Ba<sub>3</sub>Ho<sub>2</sub>P<sub>4</sub>S<sub>16</sub> in Pbcn, no. 60 (on the r2SCAN structure) was studied in r2SCANh (remark: 4f levels left out), where its calculated band gap E<sub>g</sub> equals 3.38 eV.
Within DFT (LDA), monoclinic Bi<sub>3</sub>FeMo<sub>2</sub>O<sub>12</sub> is found to have a low-frequency dielectric constant of 25.4.
Within optB86b-vdW, Ti<sub>2</sub>SnC MAX phase is found to have a volume per atom of 14.8 Å3/atom.
Within rev-vdW-DF2, wolframite-type InTaO<sub>4</sub> is found to have a calculated minimum direct energy gap of 3.78 eV.
o-TbMnO<sub>3</sub> was studied in vdW-DF2, where its volume per atom equals 12.3 Å3/atom. When TbMnO3 (Pnma) is measured, the volume is 11.49 Å³/atom (diffraction).
zinc-blende ZnSe in F-43m (on the r2SCAN+D4 structure) was studied in DFT-r2SCAN (remark: of the electrons alone, at long wavelengths), where its refractive index (RI) equals 2.53 and its Δn equals 0.000. Measurements on it find a refractive index of 2.66 (at 588 nm).
Within vdW-DF-cx, pyrite-type MnTe<sub>2</sub> is found to have a volume per atom of 22.4 Å3/atom. As measured, it has a volume of 27.89 Å³/atom (diffraction).
Within an optimally tuned hybrid with spin-orbit coupling, BiTeCl in P63mc (on the r2SCAN+rVV10 structure) is found to have a calculated minimum direct energy gap of 0.95 eV. In the lab, BiTeCl (P63mc) shows a band gap of 0.77 eV (an absorption edge that doping may raise slightly, at 5 K, by infrared transmission, on thin flakes).
monoclinic Cu<sub>2</sub>SnS<sub>3</sub> was studied in LAK, where its heat of formation equals -0.46 eV/atom. As measured, it has a formation enthalpy of -0.456 eV per atom (from its formation enthalpy from sulphides).
Within DFT-PBEsol, half-Heusler HfNiSn is found to have an incompressibility of 140 GPa.
Within optB88-vdW, NaH<sub>3</sub>Se<sub>2</sub>O<sub>6</sub> in P2<sub>1</sub>/c, no. 14 is found to have a heat of formation of -1.11 eV/atom. When it is measured, the formation enthalpy is -1316.6 kJ/mol (single crystal, 298.15 K, solution/reaction calorimetry).
rock-salt CaO in Fm-3m was studied in DFT-PBEsol, where its heat of formation equals -3.04 eV/atom. Experimentally, it has a formation enthalpy of -634.9 kJ/mol (cubic, 298 K).